Simulation summary

We ran PBE on SnPbGe2 (space group P3m1) and found that its density of states within about 0.2 eV of the Fermi level is 0.106 states/eV per atom. We ran PBEsol on an InAlPAs(11-20) slab (space group P3m1) (4.1 Å thick film) and found that its mean distance to the nearest neighbour is 2.382 Å, its distance between the film's outermost nuclei is 2.515 Å and its shortest distance between two atoms is 2.320 Å. We ran PBEsol on In4PSb3 (space group Amm2) and found that its energy of formation is -0.07 eV per atom. We ran PBEsol on the (11-20) surface of NiAs-type CrSb (space group P63/mmc) (6.0 Å film) and found that its net moment is 1.52 μB per atom. We ran PBE on the (11-20) surface of CdZn2O3 (space group P3m1) (8.4 Å film) and found that its ionization potential is 5.75 eV. When Zr3NbN4 (space group Cmmm) is calculated with PW91, the density of states within about 0.4 eV of the Fermi level is 0.350 states/eV per atom. When Mo3Co3SnGeSi2 (space group Pm) is calculated with PET-OMat-S (machine-learned potential), the bulk modulus is 175 GPa. When a TiAu2(001) slab (space group I4/mmm) (12.7 Å thick film) is calculated with PET-OMat-S (machine-learned potential), the surface energy is 1.57 J/m². When TiRuSi (space group Pnma) is calculated with PBE, the lattice constant a is 6.098 Å, the lattice constant b is 3.955 Å, the lattice constant c is 7.263 Å, the density is 6.712 g/cm³, the mean distance to the nearest neighbour is 2.502 Å and the shortest distance between two atoms is 2.399 Å. We ran PET-MAD-S 1.6 (machine-learned potential) on the (110) surface of zinc-blende GaBi (space group F-43m) (9.1 Å film) and found that its surface energy is 0.41 J/m². When a SrCaTe2(110) slab (space group P4/mmm) (9.7 Å thick film) is calculated with LAK, the electron affinity is 2.39 eV. We ran rev-vdW-DF2 on Pt2SSe3 (space group Pm) and found that its density of states within about 0.4 eV of the Fermi level is 0.269 states/eV per atom. We ran PBE on Nb_Zr (site 4 of 4) in HfZr2TiSi4 (space group Pm) (12.5% Nb substitution) and found that its density of states within about 0.4 eV of the Fermi level is 0.357 states/eV per atom. We ran PBE on H_i^0 in Cu (pure-element reservoirs, 27-atom supercell) and found that its defect formation energy is 0.46 eV. We ran PBEsol on a CuNi3Sn2(001) slab (space group Immm) (12.8 Å thick film) and found that its work function is 4.38 eV. When WMoS2Se2 (space group P1) is calculated with r2SCAN+D3(BJ), the lattice constant a is 3.234 Å, the lattice constant b is 5.598 Å and the lattice constant c is 13.14 Å. Experiment gives MoO3 (Pnma) a formation enthalpy of -745.3 kJ/mol (298 K, Kubaschewski thermochemical tables). We ran PBE on MoO3 (space group P4/nmm) and found that its energy of formation is -1.96 eV per atom. When Ga2Al2Sb3As (space group Fmm2) is calculated with PET-MAD-S 1.6 (machine-learned potential), the shear modulus (Hill average) is 30.59 GPa, the Young's modulus (Hill average) is 77.15 GPa, the highest zone-centre vibration of the computed cell is 339.7 cm⁻¹ and the energy of mixing from GaAlSb2 and GaAlAs2 in the P-4m2 structure is 14.52 meV/atom. We ran PBEsol on a (001)-oriented slab of ZnP2 (thickness of about 14 Å, with substitution of the outermost P by Sb) and found that its electron affinity is 3.22 eV. We ran GLLB-SC on a Cd2ZnSTe2(010) slab (space group Cm) (8.8 Å thick film) and found that its calculated smallest direct gap is 2.771 eV. We ran r²SCAN on Ti_Mg^0 in ilmenite MgTiO3 (40 atoms/cell) and found that its net spin moment of the cell is 2 μB and its largest spin moment on one atom is 0.730 μB. We ran HSE06+D3(BJ) on a free-standing 2D crystal of tetradymite-type Sb2SeTe2 (space group R-3m) (thickness of 2 layers) and found that its ionization potential is 4.91 eV. When As_Sn (site 1 of 2) in Pd3Ag2CuSn2 (space group Pmm2) (12.5% As substitution) is calculated with PBEsol, the density of states within about 0.4 eV of the Fermi level is 0.395 states/eV per atom. We ran r²SCAN on WMo3N4 (space group P3m1) and found that its density of states within about 0.4 eV of the Fermi level is 0.371 states/eV per atom. We ran rVV10 on PbSnO2 (space group I-4m2) and found that its lattice constant a is 7.943 Å, its lattice constant c is 10.01 Å, its density is 7.527 g/cm³, its mean distance to the nearest neighbour is 2.267 Å and its mean spacing of the layers is 5.006 Å. When Se_Te^0 (site 1 of 6) in Te11Se (space group P1) (36 atoms/cell) is calculated with PBEsol, the mean outward shift of the defect site's first shell of neighbours is -0.091 Å and the largest shift of a host atom is 0.106 Å. We ran WC on a (100) film of SnP (about 12 Å thick, with In for the outermost Sn) and found that its work function is 4.53 eV. We ran HSE06@PBE on a LaYO3(11-20) slab (space group P3m1) (3.8 Å thick film) and found that its calculated band gap is 4.30 eV. We ran r²SCAN on Ca2I3Br (space group C2/m) and found that its density is 3.764 g/cm³, its mean distance to the nearest neighbour is 3.028 Å, its lattice constant a is 14.14 Å, its lattice constant b is 9.090 Å, its lattice constant c is 10.02 Å and its β of the conventional cell is 132.2 °. We ran revPBE on a TaNbAsP(100) slab (space group Imm2) (8.4 Å thick film) and found that its work function is 4.61 eV. We ran mBJ on N_O (site 3 of 3) in Pb2ZrGeO6 (space group I4mm) (8.33% N substitution) and found that its net spin moment of the cell is 1 μB and its largest spin moment on one atom is 0.730 μB. We ran HSE06@PBE on a Mg2ZnO3(010) slab (space group C2/m) (9.1 Å thick film) and found that its electron affinity is 3.41 eV.